Computed values

Sb4As3 (R-3m) by RPBE (remark: on (0001)) -> Cdl (RPBE) 13.0 μF/cm², E_pzc from RPBE -0.84 V
spinel Yb₂MgS₄ by r2SCAN+rVV10 -> calculated direct gap Eg^dir 0.20 eV [experimental value: band gap 2.5 eV (cubic)]
Cu₁₆NbP₁₅N₃₂ (I-4) by HSE -> net magnetization 0.0 μB per atom
Ag₈Cd₄ZrSi₃S₁₆ (I-4m2) by r2SCANh -> calculated energy band gap 2.0 eV
magnesium bismuth nitride (Mg₂BiN) (R-3m), (10-14) facet by r²SCAN -> work function 3.9 eV
strontium manganese oxide (Sr₇Mn₄O₁₃) (P2₁/c) by r²SCAN -> average volume per atom 14 Å³/atom
intermetallic FeIr₈ (I4/mmm) by r²SCAN -> modulus of rigidity 205 GPa, modulus of elasticity 512 GPa
SrAg4In8 (I4/mmm) by r²SCAN -> average volume per atom 23 Å³/atom
Na2Co12P7 (P-6) by r²SCAN -> formation energy -0.5 eV atom⁻¹
HfZr2N (Cmc21) by r²SCAN -> average volume per atom 18 Å³/atom
Sc₅AsSe₄ (Immm) by r²SCAN -> formation energy -1.8 eV atom⁻¹
Zr3Cu4Ge2 (P-62m), (11-20) surface by r²SCAN (remark: on the Zr2Cu side of (11−20), with the saddle 0.63 eV below the gas) -> kinetic barrier to dissociative adsorption of NH₃ gas with the r2SCAN meta-GGA 0.00 eV
HfGe₂O₆ (C2/c) by HSE -> calculated energy band gap 6.0 eV
Ag₂HgGeSe₂S₂ (C2) by the study of doping limits (r2SCAN+rVV10, against HSE06's band edges) -> n-type Fermi-level pinning position below the conduction band edge 0.12 eV, p-type doping limit above the VBM 0.36 eV, larger of the doping-limit offsets EC − E_lim(n) and E_lim(p) − EV 0.36 eV
zirconium telluride (ZrTe₃) (P2₁/m), (001) facet by r²SCAN -> hydrogen adsorption energy calculated with the r²SCAN functional 0.75 eV
sodium vanadium oxide (Na₃VO₄) (I-42m) by r²SCAN -> compression modulus 54 GPa
Ca₇SnGe₁₆O₄₀ (C2) by r2SCAN, harmonic -> lowest Γ-point optical phonon frequency (r2SCAN, negative if imaginary) 73 cm-1, frequency of the top phonon branch at Γ at the r2SCAN level, ignoring LO-TO splitting 876 cm-1, r2SCAN frequency of the softest cell-doubling mode (imaginary shown as negative) 49 cm-1, largest imaginary phonon frequency (r2SCAN, given as negative, 0 if none) 0 cm-1, maximum phonon energy ħω_max (r²SCAN) 885 cm-1, r2SCAN phonon frequency averaged over all modes 397 cm-1
YSc3O6 (Ia-3), N on O's site by r2SCAN, against HSE06's band edges -> EC − ED 3.75 eV, depth of the deepest N level 2.16 eV, acceptor level position above Ev 2.16 eV
intermetallic Mg₂Al₇ (P-31m), (10-10) facet by r²SCAN -> surface energy σ 0.9 J m⁻²
InSbSe (Pm) by r2SCAN+rVV10 -> hydrogenic donor ionization energy ED 57.4 meV, donor Bohr radius 12.9 Å, static dielectric constant for point-charge screening 9.7
YMnSi2 (Cmcm) by r2SCAN+rVV10 -> formation energy -0.7 eV atom⁻¹
CsBrO₄ (I4₁/amd) by HSE -> calculated energy band gap 5.6 eV
gamma-GaSe (R3m) by r2SCAN+rVV10 -> average volume per atom 25 Å³/atom [experimental value: GaSe (P63/mmc): volume 24.13 Å³/atom (diffraction)]
magnesium indium tin nitride (MgIn₂SnN₄) (I-4) by r²SCAN -> r2SCAN-calculated ε_inf 7.07